DFT results

We ran DFT (PBE) on Te on the Br site (Te_{Br}) in ordered LiCl0.75Br0.25 (space group Cmmm) (1 out of 4) (remark: doubtful) and found that its total spin magnetic moment of the cell is 0.333 μB and its largest single-site spin moment (m_max) is 0.106 μB.
When rock-salt TaC (space group Fm-3m) is calculated with DFT (PBE), the average DOS within approximately ±0.4 eV of the Fermi level is 0.307 states/eV per atom.
When WNbS4 (space group Pmmn) is calculated with DFT (PBE) (remark: doubtful: it includes the strain energy of another functional's geometry), the enthalpy of formation is -0.95 eV atom⁻¹.
When a sheet of Bi2InSbTe6 is calculated with DFT (PBEsol), the unit-cell parameter a is 4.282 angstrom, the lattice constant b is 7.354 angstrom and the out-of-plane distance between the outermost atoms is 7.389 angstrom.
We ran PET-OMat-S+D3(BJ) (machine-learned potential) on Ce on the Si site (Ce_{Si}) (site 2 of 2) in alpha-Si3N4 (space group P31c) (1 out of 12) and found that its substitution energy E_sub is 2.57 eV.
We ran hybrid DFT (HSE06) on ordered In0.25Ga0.5Sc0.25N (space group P3m1) and found that its theoretical smallest direct gap is 2.267 eV.
When the (100) surface of Hf3ZrN4 (space group Imm2) (6.3 Å film) is calculated with DFT (r2SCAN), the average DOS within approximately ±0.2 eV of the Fermi level is 0.511 states/eV per atom.
We ran PW91 on BN (space group F-43m) and found that its cell volume per atom is 5.9 Å3/atom. Measurements on it find a volume of 5.91 Å³/atom (diffraction).
We ran MACE-MPA-0 (machine-learned potential) on a neutral vacancy on the W sublattice (V_{W}) in chi-Co3W (supercell of 24 atoms, under tungsten-rich conditions) and found that its formation energy is 3.32 eV.
We ran DFT (LDA) on the (10-11) surface of Ge3Si (space group R-3m) (3.4 Å film, hydrogen-capped) and found that its valence band maximum below the vacuum level is 5.27 eV.
We ran DFT (PBEsol) on a neutral vacancy on the O sublattice (V_{O}) (next to 2 Si) in ordered Sn0.25Ge0.25Si0.5O2 (space group Immm) (pure-element reservoirs, 36-atom supercell) and found that its formation energy is 3.89 eV.
We ran PBE0@PBE on an ultrathin sheet of 1T-HfS2 (3 ML) and found that its theoretical smallest direct gap is 3.619 eV.
When V2PAsS6 (space group Cm) is calculated with DFT (LDA) (remark: doubtful: it includes the strain energy of another functional's geometry), the enthalpy of formation is -0.63 eV atom⁻¹.
When a sheet of InGaSSe (space group R3m) (4 layers) is calculated with PBE+D3(BJ), the mean distance to the closest neighbouring atom is 2.507 angstrom, the out-of-plane distance between the outermost atoms is 29.02 angstrom and the average interlayer distance d is 8.003 angstrom.
We ran DFT (PBE) on bismuth replacing iridium in α-Na$_2$IrO$_3$ (x_Bi = 16.7%) and found that its unit-cell parameter a is 5.617 angstrom, its lattice constant b is 9.697 angstrom, its c lattice constant is 5.689 angstrom, its average distance from the dopant site to its 6 nearest neighbors is 2.269 angstrom and its ΔV/V (per-atom volumes) is 3.440 %.
We ran DFT (PBEsol) on CrTiN2 (space group P4/mmm) and found that its average DOS within approximately ±0.4 eV of the Fermi level is 0.474 states/eV per atom, its spin polarization P close to the Fermi level is 13.95 % and its largest single-site spin moment (m_max) is 2.295 μB.
When A15 AuNb3 is calculated with DFT (PBEsol), the average DOS within approximately ±0.4 eV of the Fermi level is 1.155 states/eV per atom.
We ran r²SCAN+D3(BJ) on an ultrathin sheet of ordered In0.5Ga0.5S (space group P63mc) (3 ML) (remark: doubtful) and found that its valence band maximum below the vacuum level is 6.63 eV.
When ordered H2Mg0.5Cd0.5O2 (space group C2/m) is calculated with r²SCAN+rVV10, the electron band mass is 0.38 m0.
When ordered ScAl0.5Ga0.5O3 (space group R3) is calculated with PBEsol0, the theoretical bandgap energy is 6.88 eV.
We ran hybrid DFT (HSE06) on a neutral interstitial O atom (O_{i}) in ordered Sc0.2In0.6Al0.2N (space group R3m) (30 atoms per supercell) and found that its theoretical largest energy gap near the Fermi level is 1.528 eV and its theoretical energy separation between the highest filled and lowest empty states is 1.528 eV.
When ZnCdMgTe3 (space group P63mc) is calculated with PET-OMAD-S (machine-learned potential) (remark: without LO-TO splitting), the highest-frequency Γ mode without LO–TO splitting is 275 1/cm.
When ordered Sn0.5Si0.25Ge0.25O2 (space group Immm) is calculated with DFT (LDA), the hole eff. mass (directional harmonic avg.) is 1.295 m0, the Hill shear modulus is 120.7 GPa, the Young's modulus (Voigt–Reuss–Hill average) is 310.5 GPa, the maximum zone-centre phonon frequency ω_max of the modelled cell is 822.6 1/cm and the energy relative to the composition-weighted average of SnGeO4 and SnSiO4 in their Cmmm forms is 2.603 meV atom⁻¹.
When the (010) face of Hg3S2Se (space group Cm) (film thickness 19.0 Å) is calculated with r²SCAN+SOC (remark: doubtful: it includes the strain energy of another functional's geometry), the surface energy γ is 0.20 J/m^2.